compound, space group, case, method, remark, result, lab value
rhombohedral CHfNV, "R3m, No. 160", -, MACE-MPA-0 (machine-learned potential), -, elastic constant C44 127.5 GPa; Poisson's ratio (Hill average) 0.270; longitudinal speed of sound in a polycrystal 6.479 km/s; transverse speed of sound in a polycrystal 3.637 km/s; elastic Debye temperature 549.5 K, -
trigonal Cu2MgO4Si, "P-3m1, No. 164", -, MACE-MPA-0 (machine-learned potential), -, elastic constant C44 38.01 GPa, -
rhombohedral NaSbSe2, "R-3m, No. 166", at the lattice parameters of NaAsSe2, SevenNet-l3i5+D3(BJ) (machine-learned potential), -, elastic constant C44 31.86 GPa; Poisson's ratio (Hill average) 0.344; longitudinal speed of sound in a polycrystal 4.186 km/s; transverse speed of sound in a polycrystal 2.042 km/s; elastic Debye temperature 241.2 K, -
cubic Li3ScSrTe4, "P-43m, No. 215", -, GGA-PBE, -, elastic constant C44 5.61 GPa; Poisson's ratio (Hill average) 0.391; longitudinal speed of sound in a polycrystal 3.252 km/s; transverse speed of sound in a polycrystal 1.374 km/s; elastic Debye temperature 142.1 K, -
L10 FeNi, "P4/mmm, No. 123", -, EAM (force field), -, elastic constant C44 102.0 GPa; Poisson's ratio (Hill average) 0.331; longitudinal speed of sound in a polycrystal 4.995 km/s; transverse speed of sound in a polycrystal 2.512 km/s; elastic Debye temperature 373.4 K, "FeNi (alloy, Fm-3m): Debye temperature = 419 K (from elastic constants, from low-temperature single-crystal elastic constants)"
PbSn2C3, P3m1, -, GGA-PBEsol, doubtful, elastic constant C44 66.89 GPa; Poisson's ratio (Hill average) 0.234; longitudinal speed of sound in a polycrystal 5.221 km/s; transverse speed of sound in a polycrystal 3.075 km/s; elastic Debye temperature 397.0 K, -
tetragonal CuFPSn, "P4/mmm, No. 123", -, PET-MAD-S 1.6 (machine-learned potential), -, elastic constant C44 18.78 GPa; Poisson's ratio (Hill average) 0.292; longitudinal speed of sound in a polycrystal 4.643 km/s; transverse speed of sound in a polycrystal 2.518 km/s; elastic Debye temperature 322.9 K, -
cubic Ga2LiPt, "Fm-3m, No. 225", -, r²SCAN, -, elastic constant C44 71.50 GPa; Poisson's ratio (Hill average) 0.359, -
tetragonal MnNi4, "I4/mmm, No. 139", -, MEAM (force field), -, elastic constant C44 100.7 GPa; Poisson's ratio (Hill average) 0.307; longitudinal speed of sound in a polycrystal 5.703 km/s; transverse speed of sound in a polycrystal 3.012 km/s; elastic Debye temperature 447.8 K, -
Ru4PbSi3, R3, -, PET-OMAD-S (machine-learned potential), -, elastic constant C44 79.59 GPa; Poisson's ratio (Hill average) 0.315; longitudinal speed of sound in a polycrystal 5.294 km/s; transverse speed of sound in a polycrystal 2.753 km/s; elastic Debye temperature 376.9 K, -
hexagonal GeSn, "P63mc, No. 186", -, GGA-PBEsol, -, elastic constant C44 25.56 GPa; Poisson's ratio (Hill average) 0.253; Vickers hardness (empirical estimate) 4.737 GPa; longitudinal speed of sound in a polycrystal 4.125 km/s; transverse speed of sound in a polycrystal 2.372 km/s; elastic Debye temperature 256.8 K, -
rock-salt CTa, "Fm-3m, No. 225", -, GGA-PBE, -, elastic constant C44 184.7 GPa; Poisson's ratio (Hill average) 0.221; longitudinal speed of sound in a polycrystal 6.592 km/s; transverse speed of sound in a polycrystal 3.944 km/s; elastic Debye temperature 583.3 K, "C44 = 153 GPa (B1, single crystal, ultrasonics), Poisson's ratio = 0.24 (298 K), Debye temperature = 489 K (calorimetric, computed per mole of metal atoms only, low-temperature specific heat)"